DFT results

formula  symmetry  system  measured  functional  calculated band gap Eg [eV]
(11-20) rhombohedral Sc4IrCoNi2 surface  R-3m, no. 166  8.9 Å film  -  HSE06 hybrid DFT  0.00
(100) tetragonal SrLa4Te5 surface  I4/mmm, no. 139  4.5 Å film  -  AM05  0.00
trigonal NaRhS2  P-3m1, no. 164  -  -  r2SCAN+rVV10  1.21
orthorhombic MgNiSn2  Cmmm, no. 65  -  -  HSE12s  0.00
cubic MgYPt2  Fm-3m, no. 225  -  -  mBEEF  0.00
Cd4ZnSSe4  R3m  -  -  HISS  1.95
(010) monoclinic Cs2In2As2O surface  C2/m, no. 12  10.8 Å film  -  rVV10  0.69
tetragonal Fe5Co2Rh  I4/mmm, no. 139  -  -  DFT-LDA  0.00
MgCd2ZnSe4  P3m1  -  -  HSE06 hybrid DFT  1.92
(100) orthorhombic Nb3N surface  Pnma, no. 62  11.0 Å film  -  HSE06 hybrid DFT  0.00
monoclinic Pt16BiSb  C2/m, no. 12  -  -  DFT-LDA  0.00
orthorhombic CdMg3Te4  Pmm2, no. 25  -  CdMg3Te4 (alloy, F-43m): band gap 2.8 eV (film)  RS-DDH  2.87